Calculated properties

monoclinic HfZrSnS3Se3 in Cm; rev-vdW-DF2; cell volume per atom 24 A^3/atom
trigonal Mg3Hg3Se4Te2 in P3m1; DFT (PBEsol); cell volume per atom 30 A^3/atom
tetragonal Ba2MnTeO6 in P4/mmm, P4/mmm configuration, 33% heteroatomic pairs; DFT (PBEsol); cell volume per atom 14 A^3/atom; vs measured: Ba2MnTeO6 (Fm-3m): volume = 13.91 Å³/atom (diffraction)
Rb2UBr6 in Fm-3m; hybrid DFT (HSE06); cell volume per atom 39 A^3/atom
trigonal HfNbCSi in P-3m1; PET-OMAD-S (machine-learned potential); cell volume per atom 14 A^3/atom
Cu2GeAs2 in I-42d; DFT (PBEsol); cell volume per atom 18 A^3/atom
orthorhombic Y2S2Te in Immm; DFT (r2SCAN); cell volume per atom 30 A^3/atom
monoclinic MgGa2Se2S2 in C2; DFT (PBEsol); cell volume per atom 23 A^3/atom